Formula  Space group  Functional  Theoretical band gap [eV]  measured
Mg2PtAg  P4/mmm, no. 123  DFT-r2SCAN  0.00  -
RbSrFe2Br8  P1, no. 1  r²SCAN+U+rVV10  0.93  -
Fr4HfPo4  I-42m, no. 121  r²SCAN+rVV10  2.02  -
CuGeF5  Immm  DFT-r2SCAN  0.06  -
Cu6TeSe2  C2/c, no. 15  DFT-HSE06  0.56  -
KLiU2S4  Cmcm, no. 63  DFT-HSE06  0.68  -
MnVO4  Cmcm, no. 63  DFT-HSE06  1.67  -
MnScO3  P6_3cm, no. 185  DFT-HSE06  2.72  -
Sr2SeBr2  R-3m, no. 166  r²SCAN+rVV10  3.83  -
RbMnBr4  C2/c  r²SCAN+U+rVV10  0.05  -
CuTaO3  R-3  DFT-r2SCAN  1.67  CuTaO3 (R-3c): band gap 2.23 eV (powder, diffuse reflectance)
Sc2O2Se  P-3m1, no. 164  DFT-HSE06  2.10  -
Ba3(BO3)Br3  P-1  DFT-HSE06  5.50  -
AgMn2Cl8  P-1, no. 2  DFT-HSE06  1.45  -
KClF6  R-3, no. 148  DFT-HSE06  4.49  -
Rb3La3PaSe8  R-3m, no. 166  DFT-HSE06  2.07  -